{"compound": "AlLuY2S6", "space_group": "#146", "system": "at the lattice parameters of Y2ScAlS6", "method": "HSE06 hybrid DFT", "calculated band gap [eV]": 3.14}
{"compound": "K7TaO6", "space_group": "R3", "method": "MACE-MPA-0+D3(BJ) (machine-learned potential)", "remark": "without LO-TO splitting", "highest zone-center phonon frequency [cm-1]": 617}
{"compound": "CuTiZr", "space_group": "#129", "method": "MACE-MPA-0 (machine-learned potential)", "bulk modulus [GPa]": 102}
{"compound": "Al2AuAgO4", "space_group": "#187", "method": "TASK", "calculated smallest direct gap [eV]": 2.736}
{"compound": "Zn2Be3S3Se2", "space_group": "#160", "method": "r2SCAN meta-GGA", "static dielectric constant": 8.4}
{"compound": "Al4PAs3", "space_group": "Pmm2", "method": "r2SCAN0", "calculated smallest direct gap [eV]": 3.003}
{"compound": "CaGe4O9", "space_group": "#5", "system": "biaxially strained by +1% in the (010) plane, cell otherwise fixed", "method": "r2SCAN meta-GGA", "calculated band gap [eV]": 3.83}
{"compound": "LuNi4In", "space_group": "F-43m", "method": "HSE06 hybrid DFT", "calculated band gap [eV]": 0.00}
{"compound": "Al2In5P4As3", "space_group": "#160", "system": "+1.6% biaxial strain parallel to (0001)", "method": "HSE06 hybrid DFT", "calculated smallest direct gap [eV]": 1.222, "energy relative to the unstrained cell [meV/atom]": 5.793, "mean in-plane stress, positive in tension [GPa]": 2.247}
{"compound": "ilmenite-type LiNbO3", "space_group": "R-3", "method": "PBEsol+DMFT", "largest lasting moment of a d shell in the paramagnet [μB]": 0.000, "largest instantaneous moment of a d shell [μB]": 1.365}
{"compound": "V2Zr4CN5", "space_group": "#156", "method": "r2SCAN meta-GGA", "remark": "doubtful", "phonon-limited resistivity at 300 K [μΩ cm]": 156.0}
{"compound": "GaCuNi2", "space_group": "#139", "method": "HSE06 hybrid DFT", "volume [Å³/atom]": 11.5}
{"compound": "RhCoF6", "space_group": "#148", "method": "PET-OMat-S (machine-learned potential)", "bulk modulus [GPa]": 31}
{"compound": "RuW", "space_group": "#51", "method": "MS-PBEl", "volume [Å³/atom]": 14.6}
{"compound": "HgNaCsF6", "space_group": "#149", "method": "SevenNet-0 (machine-learned potential)", "remark": "doubtful: the cell is unstable against strain in DFT", "elastic constant C44 [GPa]": 8.60, "Poisson's ratio (Hill average)": 0.326, "longitudinal speed of sound in a polycrystal [km/s]": 2.466, "transverse speed of sound in a polycrystal [km/s]": 1.254, "elastic Debye temperature [K]": 148.7}
{"compound": "scheelite-type YAsO4", "space_group": "#88", "method": "r2SCAN meta-GGA", "remark": "without LO-TO splitting", "highest zone-center phonon frequency [cm-1]": 828, "measured": "YAsO4 (I41/amd): highest zone-centre phonon 888 cm⁻¹ (powder, Raman)"}
{"compound": "Ba2SrW2O9", "space_group": "R-3m", "method": "DFT (PBEsol)", "lowest optical phonon at the zone centre (negative if imaginary) [cm⁻¹]": 17.15, "mean electronic relative permittivity": 4.937, "long-wavelength refractive index (mean over directions)": 2.222, "birefringence (extraordinary less ordinary index)": -0.139}
{"compound": "Zn2PtSr", "space_group": "#166", "method": "BEEF-vdW", "volume [Å³/atom]": 22.9}
{"compound": "ordered PbSe0.8Te0.2", "space_group": "#139", "method": "r2SCAN meta-GGA", "lattice constant a [Å]": 4.427, "lattice constant c [Å]": 31.24, "density [g/cm³]": 8.024, "mean distance to the nearest neighbour [Å]": 3.080}
{"compound": "TlAsF6", "space_group": "#148", "method": "QSGW", "calculated band gap [eV]": 9.68}
{"compound": "ordered Mg0.5Cd0.5S", "space_group": "#160", "method": "LAK", "volume [Å³/atom]": 24.6}
{"compound": "MgPbSrO2ICl", "space_group": "#8", "system": "at the lattice parameters of SrPbCdO2ICl", "method": "HSE06 hybrid DFT", "mean distance to the nearest neighbour [Å]": 2.368, "mean distance from the Mg site to its 2 nearest neighbours [Å]": 1.953}
{"compound": "B2NP", "space_group": "#122", "system": "uniaxially strained by -1% along [100]", "method": "GFN1-xTB (tight binding)", "calculated band gap [eV]": 2.97}
{"compound": "Zn4SeS2Te", "space_group": "#8", "method": "HSE06 hybrid DFT", "lowest optical phonon at the zone centre (negative if imaginary) [cm⁻¹]": 53.56}